Computed values

| Compound | Symmetry | Case | Method | Remark | Result | measured |
|---|---|---|---|---|---|---|
| Pt5SSe8Te | P3m1 | +0.75% (0001) biaxial strain | r²SCAN+D3(BJ) | - | lattice parameter a 3.773 Å; unit-cell edge length c 25.54 Å; calculated density 9.321 g/cm^3; mean NN distance 2.523 Å; distance from platinum to the closest atom in its first coordination shell 2.457 Å; maximum distance from Pt to its first-shell neighbors 2.620 Å | - |
| V2Sr3O8 | C2 | - | r²SCAN | doubtful: it includes the strain energy of another functional's geometry | formation enthalpy -3.15 eV atom⁻¹ | - |
| Bi2AuCuTe6 | Cm | under uniaxial strain of +2.4% in the [001] direction | CHGNet 0.3.0 (machine-learned potential) | doubtful: it relaxed to a cell whose proportions differ from the given one's by over 8% | V/N 32.8 Å³ per atom | - |
| Ti2Ru7 | Fmmm | +1% uniaxial strain along [001] | CHGNet 0.3.0 (machine-learned potential) | - | elastic strain energy 0.718 meV/atom; tension-positive uniaxial stress 1.567 GPa | - |
| CuPtZr3Hf3 | R3 | - | optPBE-vdW | - | DOS within ~0.2 eV of EF 1.239 states/eV per atom | - |
| C2H8ClNOSn | P-1 | - | r²SCAN+rVV10 | - | calculated band gap 3.84 eV | - |
| α-Zn3P2 | P42/nmc | - | PBE0@PBE | - | calculated minimum vertical band gap 1.765 eV | band gap 1.5 eV (300 K, direct) |
| C8H10Sb2 | P21/c | - | TASK | doubtful: the gap is so narrow that the bands may be inverted | electron effective mass 0.79 m_e | - |
| GaY2Sc2N5 | R-3m | - | PBEsol | doubtful | static εr 65.2 | - |
| AuPd3Ta4 | Pm | +1% (100) biaxial strain | HSE06 | - | calculated band gap 0.00 eV | - |
| PdIr3Ce2Si4 | P-4m2 | at 5 GPa | PBEsol | - | degree of spin polarisation around EF 4.46 %; highest spin magnetic moment among all atomic sites 0.189 μ_B | - |
| Y4In3BN8 | P3m1 | at 5 GPa | PBE0 | - | calculated minimum vertical band gap 1.929 eV | - |
| NiCo5Ir4 | P-6m2 | - | r²SCAN | - | magnetization M 1.11 μ_B/atom | - |
| Hf4InC2Bi | P-6m2 | - | MACE-MPA-0 (machine-learned potential) | - | lowest optical phonon frequency at Γ (imaginary shown as negative) 43.90 cm^-1 | - |
| Sb2InSn | P4/mmm | biaxially strained by -3% in the (001) plane, cell otherwise fixed | PBEsol+D3(BJ)-ATM+SOC | doubtful: the k-mesh, or the interpolation on it, may be too coarse | DOS within ~0.2 eV of EF 0.445 states/eV per atom; average electron speed at the Fermi level 9.499 10⁵ m/s | - |
| PdTe2 | Pa-3 | - | SCAN | - | V/N 23.8 Å³ per atom | PdTe2 (P-3m1): volume 23.90 Å³/atom (113 K, diffraction) |